Crystal, Space group, System, Method, Calculated E_gap [eV], expt.
CsTlCl3, Fm-3m, -1% biaxial strain in the (001) plane, PBE0@PBE, 2.20, unstrained CsTlCl3 (perovskite): optical gap = 2.5 eV (approximate value)
rock-salt CsF, Fm-3m, at 2 GPa, HSE06@PBE, 7.62, CsF (Fm-3m) at ambient pressure: band gap = 9.9 eV
SnCdGe2N4, Cm, -, PBE0@PBE, 1.38, -
rock-salt ScN, -, "+2% biaxial strain in the (001) plane, other dimensions held", HSE06, 0.94, unstrained ScN (Fm-3m): band gap = 0.9 eV